DFT results

At the DFT (PBEsol) level, BaZnGa3 [No. 119] shows a resistivity times mean free path, ρλ (in the basal plane) of 14.45 10⁻¹⁶ Ω m², a resistivity times mean free path, ρλ (along c) of 18.56 10⁻¹⁶ Ω m², a Poisson's ratio (Hill average) of 0.238, a longitudinal speed of sound in a polycrystal of 3.995 km/s, a transverse speed of sound in a polycrystal of 2.341 km/s and an elastic Debye temperature of 278.6 K.
According to r2SCAN meta-GGA, MgZn2N2 [No. 164] (ε_biax = +1% in the (0001) plane) has a volume of 11 Å³/atom.
At the HSE06 hybrid DFT level, ZrIrAgIn [No. 216] (same cell size and shape as ZrIrCuIn) shows a density of states within about 0.2 eV of the Fermi level of 0.578 states/eV per atom and a mean Fermi velocity of 4.699 10⁵ m/s.
According to DFT (PBEsol), Mo2VC2 [No. 166] has a volume of 11 Å³/atom.
According to HSE06 hybrid DFT, FeGa [No. 221] (same cell size and shape as FeAl) has a density of states within about 0.2 eV of the Fermi level of 0.581 states/eV per atom, a spin polarisation near the Fermi level of -72.33 % and a largest spin moment on one atom of 2.659 μB.
At the r²SCAN+rVV10 level, BeCd2Te3 [No. 156] shows a computed smallest direct gap of 1.556 eV.
According to GW (G0W0@r²SCAN), Na2SiSeO6 [No. 146] (+2.25% (11-20) biaxial strain, out-of-plane dimension fixed) has a computed band gap of 5.6 eV.
At the PBEsol+U level, Pb2HfTiO6 [No. 8] shows an electron effective mass of 0.37 m_e.
According to PET-MAD-S 1.6 (machine-learned potential), HfRu2B2 [No. 139] (P = 4 GPa) (remark: without LO-TO splitting) has a highest zone-center phonon of 523 cm-1.
At the HSE06 hybrid DFT level, Sc2AlGaN4 [No. 12] shows a computed smallest direct gap of 2.825 eV, a hole mass (harmonic mean over directions) of 0.608 m_e, a shear modulus (Hill average) of 141.2 GPa, a Young's modulus (Hill average) of 353.2 GPa, a Poisson's ratio (Hill average) of 0.251 and a longitudinal speed of sound in a polycrystal of 9.191 km/s.
At the vdW-DF2 level, Mg2Cu3Zn3 [No. 38] (remark: doubtful: this method may have relaxed the cell to another structure than the given one) shows a formation energy of -0.1 eV/atom.
At the DFT (PBEsol) level, β′-molybdic anhydride shows a lattice constant a of 7.255 Å, a lattice constant b of 7.648 Å, a lattice constant c of 10.67 Å, a density of 4.386 g/cm³, a mean distance to the nearest neighbour of 1.770 Å and a β of the conventional cell of 132.6 °. In the lab, MoO3 (P21/c) shows a = 7.425 Å (neutron powder diffraction, on the paper's own axes). In the lab, MoO3 (Pnma) shows a density of 4.69 g/cm³ (298 K).
At the DFT (PBEsol) level, Zr2Se [No. 129] shows a resistivity times mean free path, ρλ (along c) of 24.70 10⁻¹⁶ Ω m².
According to HSE06 hybrid DFT, Rb3YI6 [No. 148] (remark: doubtful) has an electron effective mass of 2.23 m_e.
At the DFT-LDA level, TlS3Cl [R3m] (remark: without LO-TO splitting) shows a highest zone-center phonon of 528 cm-1.
According to r2SCAN meta-GGA, SrMg2Si2O7 [Imm2] has a volume of 11 Å³/atom.
According to DFT-LDA, YCu4Al [F-43m] has a formation energy of -0.3 eV/atom.
According to HISS, SnGe [No. 156] (ε_biax = +1.5% in the (11-20) plane) has a volume of 29 Å³/atom.
According to r²SCAN+rVV10, InFeB2O6 [R-3] (+1% uniaxial strain along [11-20]) (remark: not the ground state) has a magnetic moment of 0.5 μB/atom.
According to GFN1-xTB (tight binding), AlB3N4 [No. 215] (uniaxial strain ∥ [111]: +3%, transverse dimensions constant) has an energy relative to the unstrained cell of 10.78 meV/atom and a uniaxial stress, positive in tension of 15.36 GPa.
According to DFT-LDA, Bi2Se2IBr [No. 6] has a computed band gap of 1.0 eV.
According to r²SCAN+D3(BJ), MgHg4S5 [No. 119] has a formation energy of -0.6 eV/atom.
At the HSE06 hybrid DFT level, MgScCu2 [No. 225] (ε_biax = -2% in the (111) plane) shows a computed band gap of 0.0 eV.
According to DFT (PBEsol), HfVSi2C4 [No. 156] has a volume of 12 Å³/atom.